First-principles data

Calculations on tetragonal PdRh3Y4 (P4/mmm, no. 123) with HSE06 yield a theoretical bandgap energy of 0.00 eV.
As measured, unstrained ScGe2 (Cmcm) has a band gap of 0 eV (a metal, no gap). With HSE12s, we obtain for orthorhombic scandium digermanide (Cmcm, no. 63) (+2% (001) biaxial strain) a theoretical bandgap energy of 0.00 eV.
Calculations on monoclinic BiSrBO4 (C2/m, no. 12) with LDA (remark: doubtful) yield a m_e* of 0.76 m₀.
Calculations on Na2CaGeCl6 (R3) (at 2 GPa) with r²SCAN yield a softest optical mode frequency at q = 0 (negative if unstable) of 79.43 cm^-1, a mean high-frequency relative permittivity of 3.203, a long-wavelength index of refraction (isotropic average) of 1.790 and a n_e − n_o of 0.003.